Computed values

* Y2CoRu3P4 (space group C222), -1% biaxial strain in the (001) plane: r2SCAN meta-GGA lattice constant a 5.544 Å, lattice constant b 9.512 Å, lattice constant c 5.628 Å, density 7.428 g/cm³, mean distance to the nearest neighbour 2.436 Å, shortest distance from Co to its first shell of neighbours 2.284 Å
* CaGe3S4 (space group Pm), -1.2% biaxial strain in the (010) plane: rVV10 lattice constant a 4.032 Å, lattice constant b 3.917 Å, lattice constant c 11.19 Å, density 3.631 g/cm³, mean distance to the nearest neighbour 2.568 Å, shortest distance from Ge to its first shell of neighbours 2.497 Å
* La4Ni3O8 (space group I4/mmm): r2SCAN meta-GGA lattice constant a 3.949 Å, lattice constant c 26.23 Å, density 6.978 g/cm³, mean distance to the nearest neighbour 2.149 Å [experimental value: a = 3.971, c = 26.106 Å (diffraction)]
* RbGeSbBr6 (space group P312), +2% uniaxial strain along [0001]: r2SCAN meta-GGA lattice constant a 7.206 Å, lattice constant c 7.781 Å, density 3.604 g/cm³, mean distance to the nearest neighbour 2.891 Å, shortest distance from Ge to its first shell of neighbours 2.819 Å, longest distance from Ge to its first shell of neighbours 2.819 Å
* Ta2NbW3 (space group P4/mmm): r2SCAN meta-GGA lattice constant a 3.228 Å, lattice constant c 9.672 Å, density 16.58 g/cm³, mean distance to the nearest neighbour 2.793 Å, mean distance from W to its 8 nearest neighbours 2.794 Å
* SrSbBiO6 (space group P312), -1.5% uniaxial strain along [11-20]: r2SCAN meta-GGA lattice constant a 5.443 Å, lattice constant c 5.399 Å, density 6.236 g/cm³, mean distance to the nearest neighbour 2.069 Å, shortest distance from Bi to its first shell of neighbours 2.096 Å, longest distance from Bi to its first shell of neighbours 2.108 Å
* Ta2GaC MAX phase (space group P63/mmc), -1.2% biaxial strain in the (0001) plane: r2SCAN meta-GGA lattice constant a 3.069 Å, lattice constant c 13.71 Å, density 13.17 g/cm³, mean distance to the nearest neighbour 2.329 Å, shortest distance from Ta to its first shell of neighbours 2.170 Å, longest distance from Ta to its first shell of neighbours 2.170 Å [experimental value: unstrained Ta2GaC (MAX phase, P63/mmc): a = 3.1, c = 13.57 Å; unstrained Ta2GaC (P63/mmc): density = 13.05 g/cm³ (theoretical density from lattice parameters)]
* LaYCo (space group Immm), at 4 GPa: r2SCAN meta-GGA lattice constant a 3.545 Å, lattice constant b 6.945 Å, lattice constant c 11.70 Å, density 6.614 g/cm³, mean distance to the nearest neighbour 2.627 Å, shortest distance from Co to its first shell of neighbours 2.542 Å
* ScAgCr2O8 (space group I-4m2), at 7.5 GPa: r2SCAN meta-GGA lattice constant a 6.815 Å, lattice constant c 6.017 Å, density 4.573 g/cm³, mean distance to the nearest neighbour 1.728 Å
* Cs3TaSe2Po2 (space group Fmm2): HSE06 hybrid DFT lattice constant a 11.91 Å, lattice constant b 13.68 Å, lattice constant c 9.420 Å, density 5.000 g/cm³, mean distance to the nearest neighbour 2.933 Å
* Cu2InGaSe2Te2 (space group C2): r2SCAN meta-GGA lattice constant a 8.379 Å, lattice constant b 11.81 Å, lattice constant c 5.924 Å, density 5.798 g/cm³, mean distance to the nearest neighbour 2.499 Å, β of the conventional cell 134.9 °
* ZrRuI6 (space group P31m): r²SCAN+rVV10 lattice constant a 7.157 Å, lattice constant c 6.488 Å, density 5.503 g/cm³, mean distance to the nearest neighbour 2.743 Å